First-principles data

Q: What does DFT-r2SCAN give for BiCu3Se4 (I-42m)?
A: The volume is 23.4 Å³ per atom.

Task: estimate the DFT-HSE06 result for K27Li5Si32 (R3).
Answer: calculated least direct gap 2.20 eV, density 1.69 g/cm³ and energy above competing phases 15 meV/atom

Task: estimate the RPBE result for Ta3V4Sn3C5 (R3m) (compare: mixture).
Answer: band gap in RPBE 0.00 eV

Task: estimate the DFT-HSE06 result for CoScCrO4 (P4_122).
Answer: calculated band gap 3.87 eV

Task: estimate the DFT-r2SCAN result for PdAuRe2N4 (Pmm2).
Answer: surface energy of the lowest termination of the easiest face at the N-rich limit 1.46 J/m² and work function of the lowest termination of the easiest face at the N-rich limit 7.44 eV

Task: estimate the r²SCAN+rVV10 result for KSc2Zr2C3F2 (R-3m).
Answer: density 4.64 g/cm³, energy above competing phases 27 meV/atom, cohesive energy 6.39 eV/atom and states at Fermi level 0.13 per eV per atom

Q: What does r²SCAN+rVV10 give for Zr2N2Te(001) surface (I4/mmm)?
A: The work function is 4.83 eV.

Task: estimate the DFT-r2SCAN result for RhSn11Ge4O31F (Fmm2).
Answer: density 6.76 g/cm³, energy above competing phases 47 meV/atom and cohesive energy 4.82 eV/atom

Q: What does DFT-r2SCAN give for Ta2Nb2C3As2 (P6_3/mmc)?
A: The net magnetic moment is 0.00 μB per atom.

Q: What does r²SCAN+U, with faces that a learned potential relaxed and DFT didn't give for Ni5SiO7 (C2/m)?
A: The formation energy of a 5 nm particle, from slabs that a learned potential relaxed and DFT didn't is -1.545 eV per atom.

Q: What does G₀W₀@r²SCAN (with r²SCAN's spin-orbit coupling added) give for Na2SbAsO6 (R3)?
A: The calculated least direct gap by G0W0 with spin-orbit coupling is 6.07 eV and the calculated excess of the least direct gap over the band gap by G0W0 with spin-orbit coupling is 0.13 eV.

Task: estimate the DFT-r2SCAN result for TiRu2OsAl2(100) surface (Cmmm).
Answer: adsorption energy of whole N2 in r2SCAN -0.86 eV

Task: estimate the r²SCAN+rVV10, for its lowest face result for Hg4Cd30Te (P3).
Answer: surface energy 0.26 J/m² and work function 4.17 eV

Task: estimate the DFT-r2SCAN result for Cs2Ge4O9 (P6_3/m).
Answer: volume 15.1 Å³ per atom

In experiments on CdS (hexagonal, P63mc), the shear modulus is 15 GPa (polycrystal, 293 K) and the Young's modulus is 42 GPa (293 K, polycrystal average from single-crystal data).
Task: estimate the r²SCAN+rVV10 result for CdS (C2/m).
Answer: shear modulus 11 GPa and Young's modulus 29 GPa

Q: What does spin-polarised G₀W₀@r²SCAN give for jacobsite (MnFe2O4) (start: r²SCAN)?
A: The margin from the conduction edge up to the lowest empty d level by G0W0 from r2SCAN is 0.00 eV.

Task: estimate the DFT-PBEsol result for the (02-21) surface of AgNbO3 (R3c).
Answer: surface energy 0.74 J/m²

Task: estimate the DFT-r2SCAN result for Zn3AlAsSe3 (C222_1).
Answer: formation energy -0.72 eV per atom

Task: estimate the DFT-r2SCAN result for MgCdSn2As4(001) surface (I-4).
Answer: surface energy 0.70 J/m²

When Ba3Zn3(TeO6)(PO4)2 (P321) is measured, the volume is 14.28 Å³/atom (293 K, diffraction).
Task: estimate the r²SCAN+rVV10 result for Ba3Zn3(TeO6)(PO4)2 (P321).
Answer: volume 14.1 Å³ per atom

Q: What does DFT-r2SCAN give for Rb4Fe16GeAsTe14 (Cm)?
A: The shear modulus is 13 GPa and the Young's modulus is 33 GPa.

Q: What does r²SCAN+rVV10 give for K2Br (P63/mmc)?
A: The bulk modulus is 8 GPa.

Task: estimate the DFT-r2SCAN result for SmPaO4 (R-3m).
Answer: formation energy -3.99 eV per atom

Q: What does r²SCAN+rVV10 give for Ca3MgTe4 (I4/mmm)?
A: The calculated least direct gap is 1.63 eV.